Within PBE, a (10-10) slab of zinc sulphide (about 13 Å thick, with O for the outermost S) is found to have an average nearest-neighbor distance of 2.196 Å, a thickness excluding van der Waals radii of 9.974 Å and a nearest-neighbour distance from a substitution site to the rest of the slab of 1.884 Å.
Within PBE+D3(BJ), Sb substituting for Te (next to 3 Ga) in InGaSeTe [P3m1] (1 in 8) is found to have a cell parameter a of 4.059 Å, a c-axis length of 16.46 Å, a doped-site bond distance d_avg, averaged over the 3 nearest neighbours of 2.632 Å and a relative change in volume per atom of -1.096 %.
MgCdZn2O4 [Amm2] was studied in PBEsol+U, where its calculated band gap equals 0.85 eV.
Within PBEsol, a neutral Ba monovacancy (V(Ba)) in Ba2ZrHfO6 [P4/mmm] (30-atom cell) is found to have a mean radial shift ⟨Δr⟩ of the defect's first neighbours (negative if inward) of 0.091 Å and a maximum host-atom displacement Δr_max of 0.120 Å.
Experiment gives bulk HfO2 (monoclinic, P21/c) a smallest direct gap of 5.61 eV (powder, 300 K, diffuse reflectance). the rutile hafnia(100) surface (12.1 Å film) was studied in HSE06@PBE, where its calculated minimum direct band gap equals 5.846 eV.
Li on a lattice site (Li(La)) in fcc lanthanum [Fm-3m] (1 in 27) was studied in PBEsol (remark: doubtful), where its substitutional energy equals 0.36 eV.
Within r2SCAN, a Nb substitutional on Hf (Nb(Hf)) (next to 1 S and 5 Se) in a sheet of Hf2ZrS2Se4 (1 in 6) is found to have a work function φ of 5.34 eV.
Within PBE, Si substituting for In (site 2 of 4) in In2GaSb3 [P3m1] (25% Si) is found to have a cell parameter a of 4.576 Å, a c-axis length of 21.83 Å, a doped-site bond distance d_avg, averaged over the 4 nearest neighbours of 2.689 Å and a relative change in volume per atom of -3.144 %.